DFT results

crystal, symmetry, case, method, result, expt.
trigonal LiScNiF₆, P321, -, DFT (r2SCAN), net moment 0.2 μB/atom, -
InGaNSb, Pmc21, "+2% uniaxial strain along [001], other dimensions held", PET-OMAD-S (machine-learned potential), "energy relative to the unstrained cell 3.859 meV/atom; uniaxial stress, positive in tension 2.908 GPa", -
trigonal Cd₇ZnSe₈, P3m1, -, LAK, hole mass (harmonic mean over directions) 0.349 m_e, -
cubic niobium mononitride, Fm3̄m, -, DFT (PBEsol), bulk modulus 338 GPa, "bulk modulus 292 GPa (single crystal, from measured single-crystal elastic constants)"
monoclinic PtNi₃GeSi₃, Pm, -, MACE-MPA-0 (machine-learned potential), energy of formation -0.5 eV/atom, -
orthorhombic TaCrCN, Pmm2, -, PW91, density of states within about 0.2 eV of the Fermi level 0.201 states/eV per atom; mean Fermi velocity 3.108 10⁵ m/s, -
Ti2Ru2AsP, P-6, on the lattice of Hf2Ru2AsP, DFT (LDA), mean distance to the nearest neighbour 2.485 Å; mean distance from the Ti site to its 15 nearest neighbours 2.962 Å, -
Ti2TaNbAl12, Pmmm, -, SevenNet-l3i5 (machine-learned potential), bulk modulus 124 GPa, -